DFT results

When CaO4H4(O2) [P-1, triclinic] (spin-unpolarized) is calculated with r2SCAN, the calculated minimum direct band gap is 3.84 eV.
When LuY2O4F [R-3m, rhombohedral] is calculated with HSE06, the calculated minimum direct band gap is 5.55 eV, the crystallographic density Dx is 6.59 g/cm^3 and the energy above the convex hull of competing phases is 166 meV per atom.
We ran HSE06 on Tl2HgZnF6 [R-3] and found that its calculated minimum direct band gap is 4.55 eV.
When CuHgI3 [C2221, orthorhombic] is calculated with r²SCAN+rVV10, the calculated minimum direct band gap is 0.92 eV.
We ran HSE06 on coffinite (uranous silicate) and found that its calculated minimum direct band gap is 3.15 eV.
We ran HSE06 on LuSCl [P21/c, monoclinic] and found that its calculated minimum direct band gap is 3.83 eV.
We ran r²SCAN+D4 on PClF2 [Pnma, orthorhombic] and found that its calculated minimum direct band gap is 4.86 eV.
We ran r²SCAN+rVV10 on CsFeSnS4 [Cm] and found that its calculated minimum direct band gap is 1.15 eV.
We ran HSE06 on CaBiCl2 [R-3m] and found that its calculated minimum direct band gap is 1.08 eV.
When Li4TeO5 [P-1, triclinic] is calculated with r2SCAN, the calculated minimum direct band gap is 3.92 eV.
When plumboselite (Pb3O2(SeO3)) is calculated with HSE06, the calculated minimum direct band gap is 3.68 eV.
When KCuHfS3 [Cmcm, orthorhombic] is calculated with HSE06, the calculated minimum direct band gap is 1.68 eV. In experiments on KCuHfS3 (Cmcm), the band gap is 1.7 eV (powder, diffuse reflectance).